Calculated properties

MACE-MPA-0+D3(BJ) (machine-learned potential) run on orthorhombic barium bromide finished: atomic volume = 34 Å3/atom [lab value: volume = 33.90 Å³/atom (diffraction)]
GGA-PBE run on orthorhombic CaMgF4 (space group Cmc21, no. 36), at a pressure of 8 GPa (remark: doubtful) finished: directional harmonic mean hole mass ⟨1/mh*⟩⁻¹ = 2.916 m0
GGA-PBE run on GaS, sheet finished: ionization potential = 6.2 eV
GGA-PBE run on rhombohedral iron sesquisulfide (space group R-3c, no. 167), uniaxial strain ∥ [0001]: +3% finished: total energy per atom referenced to zero strain = 6.614 meV/atom, stress along the uniaxial loading direction (positive for tension) = 4.571 GPa
GGA-PBE run on WSeTe, 2D sheet (remark: doubtful) finished: conduction band minimum below the vacuum level = 3.9 eV
GGA-PBEsol run on monoclinic Ge3Si3N8 (space group C2, no. 5), uniaxial strain ∥ [001]: +2.4% finished: total energy per atom referenced to zero strain = 3.608 meV/atom, stress along the uniaxial loading direction (positive for tension) = 4.672 GPa
DFT-LDA run on CsCdAs3O6 (space group R3) (remark: doubtful: it includes the strain energy of another functional's geometry) finished: formation energy from the elements = -1.4 eV/atom
GGA-PBE run on orthorhombic Hf2ZrRuN4 (space group Pmmm, no. 47) finished: atomic volume = 11 Å3/atom